Simulation summary

ZrIn3 (Fmmm) was studied in SG4, where its theoretical band gap equals 0.0 eV.
IrLa₆O₁₂ (R3̄) (ε_[0001] = +2.4%, uniaxial) was studied in MGGAC, where its theoretical band gap equals 0.6 eV.
Within PBEsol0, quicklime (under biaxial strain of +2% in the (110) plane, other dimensions fixed) is found to have a theoretical band gap of 5.9 eV. Experimentally, unstrained CaO (NaCl type, Fm-3m) has a band gap of 7.0 eV (approximate value).
Within PBEsol, epsilon-tetramanganese nitride (uniaxial ε_[001] = +1.5%, ε_⊥ = 0) (remark: doubtful) is found to have a theoretical band gap of 0.0 eV.
Al₂Pd (Fm3̄m) (sheared by +2.25% between the [110] and [001] axes) was studied in HSE12, where its theoretical band gap equals 0.0 eV.
Within r2SCAN+D3(BJ), Ga₄Ge₃Se₄Sn (Cm) is found to have a theoretical band gap of 0.0 eV.
indium vanadate-V (ε_biax = +3% in the (001) plane) was studied in HSE06, where its theoretical band gap equals 3.0 eV.
Ti2ZnN (R-3m) was studied in HSE06, where its theoretical band gap equals 0.0 eV.
AsAuCa (Amm2) was studied in HISS, where its theoretical band gap equals 0.0 eV.
Ca₂F₂Se (I4/mmm) was studied in LDA+SOC, where its theoretical band gap equals 2.6 eV.
NiPd₂Ta (P4/mmm) (ε_biax = -3.6% in the (001) plane) was studied in PBEsol+DMFT, where its theoretical band gap equals 0.0 eV.
Within WC, digallium tritelluride (I4₁md) (fixed In₂Te₃ cell) is found to have a theoretical band gap of 1.0 eV. In the lab, unstrained Ga2Te3 (F-43m) shows a band gap of 1.08 eV (optical absorption edge).
BaC₂Fe₂ (I4/mmm) (ε_biax = +1.5% in the (001) plane) was studied in MN12-SX, where its theoretical band gap equals 0.0 eV.
Au₂GeSSe₂ (Cmc2₁) was studied in rev-vdW-DF2, where its theoretical band gap equals 0.8 eV.
As₂Cr₃O₂Sr₂ (I4̄m2) (P = 12 GPa) was studied in HISS, where its theoretical band gap equals 0.0 eV.
Within WC, CrB-type tantalum monoboride (ε_biax = -0.8% in the (001) plane) is found to have a theoretical band gap of 0.0 eV. When unstrained TaB (Cmcm) is measured, the band gap is 0 eV (a metal, no gap).
tin(IV) nitride (R3̄m) was studied in HSE06, where its theoretical band gap equals 1.0 eV. Experimentally, Sn3N4 (γ, spinel, Fd-3m) has a band gap of 1.55 eV.
Cd₃Hg₂MgS₆ (P3m1) (ε_[112̄0] = +1.6%, uniaxial) was studied in BEEF-vdW, where its theoretical band gap equals 0.5 eV.
Within HSE06, AsCaHg (P1̄) is found to have a theoretical band gap of 0.6 eV.
Within PBEsol, Ag₃BiSe₄ (I4̄2m) is found to have a theoretical band gap of 0.0 eV.
wurtzstannite CZTSe was studied in PBEsol+D3(BJ), where its theoretical band gap equals 0.0 eV. Experiment gives Cu2ZnSnSe4 (tetragonal (kesterite or stannite), I-4) a band gap of 0.93 eV (300 K, spectroscopic ellipsometry).
Within r2SCAN+rVV10, Ni₅Sn (Cmmm) is found to have a theoretical band gap of 0.0 eV.
AuSn₂ (Pnnm) (under biaxial strain of +4.5% in the (010) plane, other dimensions fixed) was studied in HSE06, where its theoretical band gap equals 0.0 eV. As measured, unstrained AuSn2 (Pbca) has a band gap of 0 eV (a metal, no gap).
Ba₂LaO₆Ru (R3̄) was studied in LDA (VWN) (remark: not the ground state), where its theoretical band gap equals 0.0 eV.